Simulation summary

Formula	Symmetry	Case	Method	Remark	Average electron effective mass [m₀]	experiment
delafossite LaCuO2	R-3m	-1.5% biaxial strain in the (11-20) plane	HSE	-	0.66	-
nickel niobium oxide (NiNb2O6)	P-421m	-	r²SCAN	doubtful	1.27	-
Pb6S2SeTe3	C2/m	-	rMGGAC	doubtful	0.18	-
1T-HfSe2	P-3m1	+3% uniaxial strain along [0001], other dimensions held	r²SCAN+D3(BJ)	-	0.49	-
C10H8Br2I2N2Pd	P-1	-	DFT-LDA	doubtful	2.83	-
Cd2Zr3O8	C2/m	+1% biaxial strain in the (010) plane	GGA-PBEsol	-	0.47	-
CBr3F3Si	C2/m	-	r²SCAN+SOC	-	1.57	-
SnCa4GeSe6	C2/m	-	DFT-LDA	doubtful	0.14	-
wurtzite CdS	P63mc	biaxially strained by +2% in the (10-10) plane	GGA-PBEsol	-	0.11	unstrained CdS (P63mc): electron mass 0.204 m_e
C2Br3N	Cmc21	P = 3 GPa	HSE06+D3	-	1.09	-
cesium potassium selenide (CsKSe)	P4/nmm	-	optB88-vdW	-	0.27	-
barium mercury molybdenum oxide (Ba2HgMoO6)	I4/m	-	GGA-PBEsol	-	0.39	-
SrSb4O6Br2	I4/mmm	-	HSE06+D3(BJ)	-	0.33	-
C6H3I2NSe3	P-1	-	DFT-LDA	doubtful	1.34	-
cuprite (Cu2O)	-	-	r²SCAN	-	0.94	electron mass 0.985 m_e (cuprite, time-resolved cyclotron resonance)
C	C2/m	ε_[100] = -0.5%, uniaxial	HSE	-	0.42	unstrained C (diamond, Fd-3m): electron mass 0.386 m_e (single crystal, conductivity, time-resolved cyclotron resonance)
3R-WS2	R3m	+1.5% shear strain between [1-100] and [11-20]	TASK	doubtful	0.44	-
MnLiPO5	P-1	-	GGA-PBEsol	-	1.11	-
Au2AgK2FrP2	C2/m	-	GGA-PBEsol	doubtful	0.21	-
C4H16Cl6N2Pt	Immm	ε_[100] = -1.6%, uniaxial	r²SCAN+rVV10	doubtful	1.53	-
KAgO2	Pmmm	-3% biaxial strain in the (001) plane, other dimensions held	TASK	-	0.96	-
Zr2HfSiC4	P3m1	P = 2.5 GPa	TASK	-	0.53	-
silver indium bismuth iodide (Ag2InBiI6)	R3	cell parameters taken from K2InBiI6	GGA-PBEsol	-	0.43	-
C5F2BrI2N	P21/c	-	DFT-LDA	-	1.55	-
Sn3Ge2SiN8	R3m	ε_[1-100] = -0.5%, uniaxial	HSE	-	0.25	-
lithium scandium bismuth oxide (LiSc2BiO6)	R3	biaxially strained by -2.25% in the (0001) plane	HSE	-	0.76	-
KBa2O6I	R-3	-0.8% uniaxial strain along [11-20]	vdW-DF-cx	-	0.58	-
calcium nickel fluoride (CaNiF6)	R-3	-	GGA-PBEsol	doubtful	4.52	-
rubidium sodium thallium iodide (RbNa2Tl3I6)	C2/m	-	GGA-PBEsol	-	0.36	-
Zn2Mg2SiGeO8	Cm	P = 12 GPa	GGA-PBEsol	-	0.33	-
high-temperature WLa2O6	-	biaxially strained by -1.5% in the (001) plane	HSE	-	1.38	-
V2LiNaSe3S	C2/m	under biaxial strain of +3% in the (001) plane, other dimensions fixed	r²SCAN	doubtful: the gap is so narrow that the bands may be inverted	0.89	-